Computed values

In experiments on InTlSe2 (I4/mcm), the band gap is 1.2 eV (indirect).
Task: estimate the QSGW result for TlSe-type InTlSe₂ (after r2SCAN+rVV10 structural relaxation).
Answer: calculated band gap 1.9 eV

Q: What does GGA-PBE give for YNaTe₄O₁₀ (space group P4₂/nbc, #133)?
A: The calculated band gap is 3.1 eV.

Q: What does HSEsol give for BaSi₂O₅ (space group Pnma, #62)?
A: The calculated band gap is 6.6 eV.

Task: estimate the r²SCAN0 result for EuMg2Sb2 (space group P-3m1).
Answer: calculated band gap 2.0 eV

Experimentally, HgIn2Te4 (I-4) has a band gap of 0.86 eV.
Q: What does B3LYP give for defect chalcopyrite HgIn2Te4 (space group I-4)?
A: The calculated band gap is 1.4 eV.

Q: What does HSE give for Mo₂S₃ (space group P2₁/m, #11)?
A: The calculated band gap is 0.0 eV.

In experiments on Sn (Fd-3m), the band gap is 0 eV (at an unstated temperature).
Q: What does OFR2 give for diamond cubic Sn?
A: The calculated band gap is 0.0 eV.

When YN (Fm-3m) is measured, the band gap is 1.5 eV.
Q: What does evGW0 give for rocksalt YN (space group Fm-3m, #225) (r2SCAN-optimized structure)?
A: The calculated band gap is 1.1 eV.

Task: estimate the rev-vdW-DF2 result for Ge-I.
Answer: calculated band gap 0.0 eV

Experiment gives Sn4Ba8S15 (Pca21) a band gap of 2.31 eV (orthorhombic).
Task: estimate the r²SCAN0 result for Sn₄Ba₈S₁₅ (space group Pca2₁, #29).
Answer: calculated band gap 3.9 eV

Experimentally, NiHoSb (F-43m) has a band gap of 0.15 eV (thermal activation gap).
Q: What does PBE+D3 give for half-Heusler NiHoSb (remark: 4f levels left out)?
A: The calculated band gap is 0.3 eV.

Task: estimate the PBE+U result for Cr₂Ca₃Si₃O₁₂ (space group Ia-3d, #230).
Answer: calculated band gap 3.3 eV

When CdSmCsSe3 (Cmcm) is measured, the band gap is 2.47 eV (single crystal, (010) face).
Task: estimate the HSE result for CdSmCsSe₃ (space group Cmcm, #63) (after r2SCAN+rVV10 structural relaxation) (remark: 4f levels left out).
Answer: calculated band gap 3.0 eV

Experimentally, ZnTm2S4 (Pnma) has a band gap of 3.6 eV (olivine type).
Q: What does r²SCAN0 give for olivine ZnTm₂S₄ (remark: 4f levels left out)?
A: The calculated band gap is 4.3 eV.

Experimentally, PbO (P4/nmm) has a band gap of 1.94 eV (300 K, optical absorption).
Q: What does BLYP give for PbO (space group P4/nmm, #129) (remark: it relaxed far from the starting structure)?
A: The calculated band gap is 2.3 eV.

Task: estimate the r²SCANh result for LiYbW2O8 (space group P2/c).
Answer: calculated band gap 3.2 eV

In experiments on GaAgS2 (I-42d), the band gap is 2.73 eV (direct).
Q: What does B3LYP give for chalcopyrite GaAgS₂ (r2SCAN-optimized structure)?
A: The calculated band gap is 2.5 eV.

Task: estimate the G₀W₀@r²SCAN result for RuIn3 (space group P42/mnm) (on the r2SCAN structure).
Answer: calculated band gap 0.5 eV

As measured, CdP4 (P21/c) has a band gap of 0.91 eV.
Q: What does QSGW give for CdP₄ (space group P2₁/c, #14) (r2SCAN-optimized structure)?
A: The calculated band gap is 1.2 eV.

Q: What does SCAN give for V₃LiO₈ (space group P2₁/m, #11)?
A: The calculated band gap is 1.9 eV.

When Ta2Rb3AsS11 (Cc) is measured, the optical gap is 2.21 eV (powder, electronic absorption spectroscopy).
Task: estimate the LDA result for Ta₂Rb₃AsS₁₁ (space group Cc, #9).
Answer: calculated band gap 1.7 eV

Task: estimate the an optimally tuned hybrid result for InSmBa₂Te₅ (space group Cmc2₁, #36) (after r2SCAN+rVV10 structural relaxation) (remark: 4f levels left out).
Answer: calculated band gap 1.8 eV

Experimentally, CsH (Fm-3m) has a band gap of 4.4 eV (at zero pressure).
Task: estimate the vdW-DF-cx result for rocksalt CsH.
Answer: calculated band gap 2.3 eV

As measured, InAgSe2 (I-42d) has a band gap of 1.18 eV.
Q: What does CAM-B3LYP give for chalcopyrite InAgSe₂ (after r2SCAN+rVV10 structural relaxation)?
A: The calculated band gap is 3.3 eV.